formula & symmetry & system & theory & remark & result & experiment \\
\hline
BeTe & F-43m & +2.25% shear strain between [110] and [001] & DFT-LDA & - & E_strained − E_unstrained 1.795 meV atom⁻¹; τ_shear 1.183 GPa & - \\
C6H8Cl4Hg2N2 & P-1 & - & rVV10 & - & formation energy from the elements -0.31 eV atom⁻¹ & - \\
AuIr3Y4 & P4/mmm & under an applied pressure of 3 GPa & rSCAN & doubtful & DOS within ~0.2 eV of EF 0.382 states/eV per atom & - \\
CoFe3Hf4 & Pmmm & - & PET-OMat-S (machine-learned potential) & - & formation energy from the elements -0.35 eV atom⁻¹ & - \\
post-aragonite calcium carbonate & - & - & PET-MAD-S 1.6 (machine-learned potential) & - & mean atomic volume 10.6 Å3/atom & CaCO3 (R-3c): volume = 12.25 Å³/atom (297 K, diffraction) \\
Mn3CoFe4 & P4/mmm & - & HSE & - & DOS within ~0.2 eV of EF 0.445 states/eV per atom; spin polarisation of the electronic states near the Fermi level -51.91 %; maximum site-projected spin moment 4.017 Bohr magnetons & - \\
Al2PSb & I-42d & -0.8% uniaxial deformation along [100] & PET-OMat-S (machine-learned potential) & - & E_strained − E_unstrained 0.319 meV atom⁻¹; stress along the uniaxial loading direction (positive for tension) -0.519 GPa & - \\
AlCa2O4 & I4/mmm & - & r²SCAN & - & mean atomic volume 11.5 Å3/atom & - \\
CaB2S4 & I4/m & - & mBEEF & - & computed band gap 3.45 eV & - \\
VCr2CdO6 & R3 & - & mTASK & - & magnetization M 0.70 Bohr magnetons per atom & - \\
TiO2 (titania) & Fd-3m & - & HSE & - & mean atomic volume 23.9 Å3/atom & TiO2 (P42/mnm): volume = 10.40 Å³/atom (diffraction) \\
UO2F2 (uranyl difluoride) & R-3m & - & rVV10 & - & mean atomic volume 15.6 Å3/atom & volume = 16.03 Å³/atom (diffraction) \\
FeLuC2 & P4/nmm & - & HSE03 & - & magnetization M 0.41 Bohr magnetons per atom & - \\
C10H4N4S4 & P21/c & - & HSE03 & - & computed band gap 2.05 eV & optical gap = 2.61 eV (powder, diffuse reflectance) \\
MgAl10O16 & R3m & +1.6% uniaxial strain along [1-100] & HSE & - & computed band gap 6.49 eV & - \\
AlCo2Mn & Pm-3m & - & mBEEF & doubtful: the average over energy may be far from the value at the Fermi level itself, and can even change the other way & DOS within ~0.4 eV of EF 0.752 states/eV per atom & - \\
ZnHgMg2Te4 & R3m & - & GGA-PBEsol & - & bulk modulus K 40 GPa & - \\
Ni2Pd2PtFe3 & Amm2 & (010) in-plane biaxial strain of -1% & GGA-PBEsol & - & magnetization M 1.34 Bohr magnetons per atom & - \\
PbSi5 & Fmm2 & under an applied pressure of 1 GPa & r²SCAN & - & computed band gap 0.00 eV & - \\
W3HfSe5Te3 & P3m1 & - & HSE & - & DOS within ~0.4 eV of EF 0.371 states/eV per atom & - \\
Pt2ZrSSe5 & Cm & - & DFT-LDA & - & computed Eg^dir 0.800 eV & - \\
Rb2SrCaAsP & Pm & +3% uniaxial strain along [100] & r²SCAN & - & mean atomic volume 36.8 Å3/atom & - \\
SiH8 & I-4m2 & under an applied pressure of 1 GPa & HSE06+D3 & - & computed Eg^dir 8.490 eV; mh* (harmonic average over directions) 2.374 m0 & - \\
cubic calcium metasilicate perovskite & Pm-3m & under an applied pressure of 3 GPa & GLLB-SC & - & computed band gap 7.56 eV & - \\